First-principles data

Within TPSSh, Pd at the Ge position (Pd_Ge) in α-PbO2-type germanium dioxide (Pbcn) (1 in 8) is found to have a calculated largest spacing between adjacent energy levels near the Fermi level of 2.861 eV and a calculated gap between the highest occupied and lowest unoccupied levels of 2.861 eV. Experiment gives undoped GeO2 (rutile, P42/mnm) a band gap of 4.68 eV (10 K, optical absorption).
Within r2SCAN+D3(BJ), hexagonal Mg2Mo3O8 (magnesium molybdenum oxide) (P63mc) (remark: doubtful: this method may have relaxed the cell to another structure than the given one) is found to have a calculated largest spacing between adjacent energy levels near the Fermi level of 1.054 eV and a calculated gap between the highest occupied and lowest unoccupied levels of 1.054 eV.
Within PBEsol+D3, Ge at the B position (Ge_B) (site 2 of 2) in monoclinic BS2 (boron disulfide) (P21/c) (1 in 8) is found to have a calculated largest spacing between adjacent energy levels near the Fermi level of 1.495 eV and a calculated gap between the highest occupied and lowest unoccupied levels of 0.000 eV.
A neutral Se vacancy (V_Se) (site 7 of 7) in trigonal Cd4Zn4SSe7 (P3m1) (48-atom cell) was studied in LC-ωPBE, where its calculated largest spacing between adjacent energy levels near the Fermi level equals 6.187 eV and its calculated gap between the highest occupied and lowest unoccupied levels equals 6.187 eV.
Te at the Si position (Te_Si) in eulytite (bismuth orthosilicate) (1 in 6) was studied in r2SCAN meta-GGA, where its calculated largest spacing between adjacent energy levels near the Fermi level equals 3.036 eV and its calculated gap between the highest occupied and lowest unoccupied levels equals 3.036 eV. Measurements on undoped Bi4Si3O12 (I-43d) find an optical gap of 4.35 eV (single crystal, transmission cut-off wavelength).
Se at the Te position (Se_Te) in orthorhombic CsTe (cesium telluride) (Pbam) (1 in 16) was studied in HSE06 hybrid DFT, where its calculated largest spacing between adjacent energy levels near the Fermi level equals 1.837 eV and its calculated gap between the highest occupied and lowest unoccupied levels equals 1.837 eV.
A neutral In vacancy (site 2 of 2) in Cu4In3AlO8 (P-3m1) (48-atom cell) was studied in rev-vdW-DF2, where its calculated largest spacing between adjacent energy levels near the Fermi level equals 0.384 eV and its calculated gap between the highest occupied and lowest unoccupied levels equals 0.000 eV.
orthorhombic LiMnO4 (lithium permanganate) (Cmcm) was studied in B1WC, where its calculated largest spacing between adjacent energy levels near the Fermi level equals 2.625 eV and its calculated gap between the highest occupied and lowest unoccupied levels equals 2.625 eV.
A neutral Ga-on-P antisite (Ga_P) (next to 2 Al and 2 Ga) in monoclinic Ga3AlP3As (Pm) (32-atom cell) was studied in HSE06 hybrid DFT, where its calculated largest spacing between adjacent energy levels near the Fermi level equals 1.039 eV and its calculated gap between the highest occupied and lowest unoccupied levels equals 0.148 eV.
Cu at the Ag position (Cu_Ag) in tetragonal BaAg2F8 (barium silver fluoride) (I422) (1 in 6) was studied in HSE06 hybrid DFT, where its calculated largest spacing between adjacent energy levels near the Fermi level equals 3.838 eV and its calculated gap between the highest occupied and lowest unoccupied levels equals 3.838 eV.
Within GGA-PBEsol, Sn at the Al position (Sn_Al) in tetragonal AlB2N2P (I-4m2) (20% Sn) is found to have a calculated largest spacing between adjacent energy levels near the Fermi level of 0.673 eV and a calculated gap between the highest occupied and lowest unoccupied levels of 0.000 eV.
Within HSE06 hybrid DFT, Cd at the Tl position (Cd_Tl) (site 2 of 2) in rhombohedral YTl2InBr6 (yttrium thallium indium bromide) (R3) (1 in 6) is found to have a calculated largest spacing between adjacent energy levels near the Fermi level of 1.543 eV, a calculated gap between the highest occupied and lowest unoccupied levels of 1.034 eV, a net μ_spin per cell of 1 μ_B and a largest on-site spin moment of 0.364 μ_B.
Within DSH, Cd at the Si position (Cd_Si) (site 2 of 2) in α-silicon nitride (P31c) (1 in 12) (remark: doubtful: the moment doesn't fit the electron count, so bands are partly filled on this k-mesh) is found to have a calculated largest spacing between adjacent energy levels near the Fermi level of 4.284 eV, a calculated gap between the highest occupied and lowest unoccupied levels of 0.000 eV, a net μ_spin per cell of 1 μ_B and a largest on-site spin moment of 0.295 μ_B. As measured, undoped Si3N4 (P31c) has an optical gap of 5.6 eV (powder, diffuse reflectance edge).
Within r2SCAN0, trigonal La2S2Po (P-3m1) is found to have a calculated largest spacing between adjacent energy levels near the Fermi level of 3.223 eV and a calculated gap between the highest occupied and lowest unoccupied levels of 3.223 eV.
Se at the S position (Se_S) (site 2 of 2) in orthorhombic GdPS (Pnma) (1 in 16) was studied in HSE06 hybrid DFT, where its calculated largest spacing between adjacent energy levels near the Fermi level equals 0.725 eV, its calculated gap between the highest occupied and lowest unoccupied levels equals 0.725 eV, its net μ_spin per cell equals 112 μ_B and its largest on-site spin moment equals 7.038 μ_B.
Bi at the Sn position (Bi_Sn) in orthorhombic BaHgSnS4 (barium mercury tin sulfide) (Ama2) (1 in 4) was studied in r2SCAN meta-GGA, where its calculated largest spacing between adjacent energy levels near the Fermi level equals 1.189 eV and its calculated gap between the highest occupied and lowest unoccupied levels equals 0.351 eV. Experimentally, undoped BaHgSnS4 (Ama2) has a band gap of 2.77 eV (powder).
Within r2SCAN meta-GGA, monoclinic Pb7Se5Te2 (C2/m) is found to have a calculated largest spacing between adjacent energy levels near the Fermi level of 0.674 eV and a calculated gap between the highest occupied and lowest unoccupied levels of 0.674 eV.
Within HSE06+D3(BJ), orthorhombic AlPS2Se2 (P222) is found to have a calculated largest spacing between adjacent energy levels near the Fermi level of 2.536 eV and a calculated gap between the highest occupied and lowest unoccupied levels of 2.536 eV.
Rubidium on the potassium site in TlKCl2 (P4/mmm, no. 123) (1 in 8) was studied in DD-r2SCANH, where its calculated largest spacing between adjacent energy levels near the Fermi level equals 3.879 eV and its calculated gap between the highest occupied and lowest unoccupied levels equals 3.879 eV.
Br substituting for F (site 2 of 6) in Ba2TiOF6 (Cc) (1 in 24) was studied in HSE06 hybrid DFT, where its calculated largest spacing between adjacent energy levels near the Fermi level equals 4.853 eV and its calculated gap between the highest occupied and lowest unoccupied levels equals 4.853 eV.
A neutral Ag-on-Ge antisite (Ag_Ge) in tetragonal AgCuHgGeSe4 (I-4) (32-atom cell) was studied in HSE06 hybrid DFT, where its calculated largest spacing between adjacent energy levels near the Fermi level equals 0.217 eV and its calculated gap between the highest occupied and lowest unoccupied levels equals 0.000 eV.
monoclinic Cu2CdSnS3Se (Cm) was studied in r2SCAN+D3(BJ), where its calculated largest spacing between adjacent energy levels near the Fermi level equals 0.295 eV and its calculated gap between the highest occupied and lowest unoccupied levels equals 0.278 eV.
Within GGA-PBEsol, Ga substituting for Si in Ag2ZnSiO4 (I-4) (1 in 4) is found to have a calculated largest spacing between adjacent energy levels near the Fermi level of 0.308 eV and a calculated gap between the highest occupied and lowest unoccupied levels of 0.000 eV.
Within DSH, chalcopyrite copper gallium telluride is found to have a calculated largest spacing between adjacent energy levels near the Fermi level of 1.671 eV and a calculated gap between the highest occupied and lowest unoccupied levels of 1.671 eV. Experimentally, it has a band gap of 1.23 eV (chalcopyrite).